{"compound": "orthorhombic LuFeO3", "space_group": "Pnma", "measured": "volume = 10.94 Å³/atom (diffraction)", "method": "r2SCAN+U", "volume per atom [Å³ per atom]": 11.0}